{"formula": "chalcopyrite BeSiN2", "sg": "I-42d", "case": "at 2.5 GPa", "experiment": "BeSiN2 (Pna21) at ambient pressure: volume 8.36 Å³/atom (diffraction)", "xc": "PET-OMat-S (machine-learned potential)", "volume [Å³ per atom]": 8}
{"formula": "Ti₂WNiSi₄ (titanium tungsten nickel silicide)", "sg": "Pm", "case": "+2.4% biaxial strain in the (001) plane", "xc": "GGA-PBE", "density of states within about 0.2 eV of the Fermi level [states/eV per atom]": 0.534}
{"formula": "W₃N₈ (tungsten nitride)", "sg": "Cmmm", "case": "-1% biaxial strain in the (100) plane", "xc": "SCAN", "calculated band gap [eV]": 0.0}
{"formula": "L11 NiCu", "xc": "WC", "remark": "doubtful: the average over energy may be far from the value at the Fermi level itself, and can even change the other way", "density of states within about 0.2 eV of the Fermi level [states/eV per atom]": 0.902}
{"formula": "Co-Pd compound Co₆Pd", "sg": "C2/m", "case": "-1% biaxial strain in the (100) plane", "xc": "MEAM (force field)", "volume [Å³ per atom]": 12}
{"formula": "iron antimonate (FeSbO₄)", "sg": "F222", "experiment": "FeSbO4 (rutile, P42/mnm): density 6 g/cm³ (powder)", "xc": "GGA-PBEsol", "density [g/cm³]": 5.401, "mean distance to the nearest neighbour [Å]": 1.985, "lattice constant a [Å]": 5.474, "lattice constant b [Å]": 5.476, "lattice constant c [Å]": 9.914, "mean distance from the Sb site to its 6 nearest neighbours [Å]": 1.982}
{"formula": "Pt6GeSi2", "sg": "P-62m", "xc": "PET-OMat-S (machine-learned potential)", "lowest optical phonon at the zone centre (negative if imaginary) [cm⁻¹]": -72.27}
{"formula": "PbAl₂HfO₆ (lead aluminum hafnium oxide)", "sg": "P-3m1", "xc": "SevenNet-l3i5 (machine-learned potential)", "volume [Å³ per atom]": 12}
{"formula": "rhombohedral antimony triiodide", "sg": "R-3", "xc": "PBEsol+D3(BJ)", "remark": "doubtful", "mean electron mass [electron masses]": 0.53}
{"formula": "germanium diselenide (GeSe₂)", "sg": "I-42d", "xc": "PET-OMat-S (machine-learned potential)", "bulk modulus [GPa]": 14}
{"formula": "CuBiOTe", "sg": "P4/nmm", "case": "+0.5% biaxial strain in the (001) plane", "xc": "GGA-PBE", "volume [Å³ per atom]": 20}
{"formula": "Sr₂TiNbO₆ (strontium titanium niobium oxide)", "sg": "P4/mmm", "xc": "AM05", "remark": "doubtful: it includes the strain energy of another functional's geometry", "energy of formation [eV per atom]": -3.2}
{"formula": "Ru4Ir3", "sg": "P3m1", "case": "-0.75% uniaxial strain along [11-20]", "xc": "GGA-PBEsol", "calculated band gap [eV]": 0.0}
{"formula": "Co₃AlF₁₂ (cobalt aluminum fluoride)", "sg": "Im-3m", "xc": "PBE+U", "largest spin moment on one atom [μB]": 3.350}
{"formula": "NiAs-type CrSb", "sg": "P63/mmc", "experiment": "density 7.11 g/cm³, a = 4.14, c = 5.51 Å (hexagonal, X-ray diffraction)", "xc": "GGA-PBEsol", "density [g/cm³]": 7.466, "mean distance to the nearest neighbour [Å]": 2.691, "lattice constant a [Å]": 3.947, "lattice constant c [Å]": 5.729, "mean distance from the Sb site to its 6 nearest neighbours [Å]": 2.691}
{"formula": "AlSb", "sg": "F-43m", "case": "+3% biaxial strain in the (001) plane", "experiment": "unstrained AlSb (F-43m): band gap 1.58 eV (indirect)", "xc": "PBE0@PBE", "calculated band gap [eV]": 2.0}
{"formula": "ZrSi₃C₂Ge₂", "sg": "R3m", "xc": "GGA-PBE", "volume [Å³ per atom]": 15}
{"formula": "MoW₃S₂Se₆", "case": "2D sheet", "xc": "GGA-PBE", "remark": "doubtful", "ionization potential [eV]": 5.1}
{"formula": "TlFeW₂O₈ (thallium iron tungsten oxide)", "sg": "P2/c", "xc": "PBE+U", "net moment [μB per atom]": 0.0}
{"formula": "BaCaTi₂O₆ (barium calcium titanium oxide)", "sg": "P4mm", "xc": "PBEsol+U", "remark": "doubtful", "hole mass (harmonic mean over directions) [m_e]": 1.528}
{"formula": "NbReS4", "sg": "P-6m2", "xc": "rev-vdW-DF2", "lattice constant a [Å]": 3.280, "lattice constant c [Å]": 11.79, "density [g/cm³]": 6.155, "mean distance to the nearest neighbour [Å]": 2.436, "shortest distance from S to its first shell of neighbours [Å]": 2.405, "longest distance from S to its first shell of neighbours [Å]": 2.467}
{"formula": "Mg2CrSO8", "sg": "Amm2", "xc": "GGA-PBEsol", "energy of formation [eV per atom]": -2.1}
{"formula": "Mn-Pd-Zn compound Mn₂PdZn", "sg": "P4/mmm", "xc": "vdW-DF-C09", "net moment [μB per atom]": 0.0}
{"formula": "WMoS2Se2", "sg": "P3m1", "case": "+3% biaxial strain in the (0001) plane, other dimensions held", "experiment": "WMoS2Se2 (alloy, P63/mmc): optical gap 1.74 eV (nanostructure, UV-Vis absorbance)", "xc": "HSE06@PBE", "calculated band gap [eV]": 1.0}
{"formula": "ScInN₂ (scandium indium nitride)", "sg": "P-6m2", "xc": "GGA-PBEsol", "volume [Å³ per atom]": 14}
{"formula": "PbSnSeTe", "sg": "P4/mmm", "case": "+3.6% biaxial strain in the (001) plane", "xc": "PET-OMat-S (machine-learned potential)", "energy relative to the unstrained cell [meV/atom]": 25.27, "mean in-plane stress, positive in tension [GPa]": 3.205}
{"formula": "RbGaCuN2", "sg": "P-4m2", "xc": "DFT-LDA", "volume [Å³ per atom]": 17}
{"formula": "nickel disilicide (NiSi₂)", "sg": "Fm-3m", "case": "+1.5% biaxial strain in the (111) plane", "experiment": "unstrained NiSi2 (C1 (CaF2 type), Fm-3m): density 4.84 g/cm³; unstrained NiSi2 (cubic Fm-3m): a = 5.406 Å (diffraction)", "xc": "GGA-PBE", "lattice constant a [Å]": 5.477, "density [g/cm³]": 4.646, "mean distance to the nearest neighbour [Å]": 2.351, "shortest distance from Ni to its first shell of neighbours [Å]": 2.351, "longest distance from Ni to its first shell of neighbours [Å]": 2.379, "strain normal to the (111) plane [%]": -1.207}
{"formula": "beta-NaFeO2-type lithium thioindate", "experiment": "a = 6.874, b = 8.033, c = 6.462 Å (orthorhombic wurtzite-type (beta-NaFeO2 type), Pna21 setting, X-ray diffraction, on the paper's own axes), density 3.52 g/cm³ (single crystal, as-grown, yellowish)", "xc": "GGA-PBEsol", "lattice constant a [Å]": 6.895, "lattice constant b [Å]": 8.043, "lattice constant c [Å]": 6.482, "density [g/cm³]": 3.434, "mean distance to the nearest neighbour [Å]": 2.429}
{"formula": "MgZn6O7", "sg": "R3m", "xc": "GGA-PBEsol", "calculated smallest direct gap [eV]": 0.816}
{"formula": "niobium(V) oxide (Nb₂O₅)", "sg": "Pmmn", "case": "+2.25% biaxial strain in the (010) plane", "xc": "r²SCAN", "hole mass (harmonic mean over directions) [m_e]": 2.131, "energy relative to the unstrained cell [meV/atom]": 9.121, "mean in-plane stress, positive in tension [GPa]": 4.673}
{"formula": "Cu₃SbS₄", "sg": "I-43m", "experiment": "Cu3SbS4 (famatinite, I-42m): band gap 0.74 eV (298 K)", "xc": "HSE", "calculated smallest direct gap [eV]": 1.703}